When InP (F-43m) is measured, the volume is 25.03 Å³/atom (diffraction).
Q: What does revTPSS give for InP (space group P63/mmc)?
A: The average volume per atom is 21 Å³ per atom.

Task: estimate the DFT (r2SCAN) result for Ni₅Hg₄Ga (space group P4/m, tetragonal).
Answer: average volume per atom 15 Å³ per atom

Q: What does PET-OMat-S (machine-learned potential) give for ZrWMo₄N₆ (space group P3m1, trigonal) (at 2 GPa)?
A: The average volume per atom is 10 Å³ per atom.

In experiments on CsPbI3 (Pnma), the volume is 44.39 Å³/atom (293 K, diffraction).
Q: What does PET-OMat-S (machine-learned potential) give for delta-cesium lead iodide (space group Pnma, orthorhombic)?
A: The average volume per atom is 49 Å³ per atom.

Task: estimate the GFN1-xTB (tight binding) result for ordered NiGe₀.₁₂₅Si₀.₈₇₅ (space group Cm, monoclinic) (-0.8% biaxial strain in the (001) plane) (remark: doubtful: it relaxed to a cell whose proportions differ from the given one's by over 8%).
Answer: average volume per atom 14 Å³ per atom

Q: What does PBE+D4 give for CaIn₂BiP (space group P6₃mc, hexagonal)?
A: The average volume per atom is 29 Å³ per atom.

Q: What does DFT (PBEsol) give for NaPb₂ReO₆ (space group Fm-3m, cubic)?
A: The average volume per atom is 13 Å³ per atom.

Q: What does PET-OMAD-S (machine-learned potential) give for ordered Sb₀.₅P₁.₅In (space group P-6m2, hexagonal)?
A: The average volume per atom is 21 Å³ per atom.

Task: estimate the DFT (PBE) result for KLaTi₂O₆ (space group Amm2, orthorhombic) (-1% uniaxial strain along [001]).
Answer: average volume per atom 12 Å³ per atom

Q: What does optB88-vdW+U give for Hg₂Zn₂SeSTe₂ (space group P3m1, trigonal)?
A: The average volume per atom is 29 Å³ per atom.

Task: estimate the DFT (r2SCAN) result for Ta₂W₃VC₆ (space group Cm, monoclinic) (-3% biaxial strain in the (010) plane).
Answer: average volume per atom 10 Å³ per atom

Task: estimate the PET-OMat-S (machine-learned potential) result for PdNiSi₂ (space group P2₁/m, monoclinic) (+1.5% biaxial strain in the (001) plane).
Answer: average volume per atom 14 Å³ per atom

Experimentally, InS (Pnnm) has a volume of 23.29 Å³/atom (diffraction).
Task: estimate the r²SCAN+rVV10 result for indium monosulfide (space group P-6m2, hexagonal).
Answer: average volume per atom 26 Å³ per atom

Q: What does PBE+D3(BJ) give for NbSTe (space group R3m)?
A: The average volume per atom is 22 Å³ per atom.

Task: estimate the rev-vdW-DF2 result for Sn₃MoSe₈ (space group Pmm2, orthorhombic).
Answer: average volume per atom 24 Å³ per atom

Task: estimate the PET-OMAD-S+D3(BJ) (machine-learned potential) result for Hg3SeTe2 (space group P3m1).
Answer: average volume per atom 31 Å³ per atom

In the lab, AuMg (Pm-3m) shows a volume of 17.48 Å³/atom (diffraction).
Task: estimate the PET-MAD-S 1.6 (machine-learned potential) result for B2 AuMg (space group Pm-3m).
Answer: average volume per atom 18 Å³ per atom

Q: What does PET-OMat-S (machine-learned potential) give for AgIn2Sn (space group Cmmm) (remark: doubtful: it relaxed to a cell whose proportions differ from the given one's by over 8%)?
A: The average volume per atom is 25 Å³ per atom.

Measurements on ErS (Fm-3m) find a volume of 20.15 Å³/atom (diffraction).
Task: estimate the PET-OMat-S (machine-learned potential) result for erbium monosulfide (space group F-43m, cubic).
Answer: average volume per atom 28 Å³ per atom

Q: What does DFT (PBE) give for SrPbSn₂O₆ (space group Pmn2₁, orthorhombic)?
A: The average volume per atom is 14 Å³ per atom.

Q: What does PBE+D3(BJ) give for WMo₂ReS₈ (space group P3m1, trigonal) (-1% biaxial strain in the (0001) plane)?
A: The average volume per atom is 17 Å³ per atom.

Q: What does SevenNet-l3i5 (machine-learned potential) give for In₂GaAlS₅O (space group Cm, monoclinic) (-2.4% uniaxial strain along [010])?
A: The average volume per atom is 20 Å³ per atom.

Experiment gives CoFe (Pm-3m) at ambient pressure a volume of 11.66 Å³/atom (diffraction).
Task: estimate the DFT (PBEsol) result for CsCl-type CoFe (at 3 GPa).
Answer: average volume per atom 11 Å³ per atom

Task: estimate the DFT (PBE) result for Ag₅CuSn₂ (space group Immm, orthorhombic) (+2.4% biaxial strain in the (010) plane).
Answer: average volume per atom 20 Å³ per atom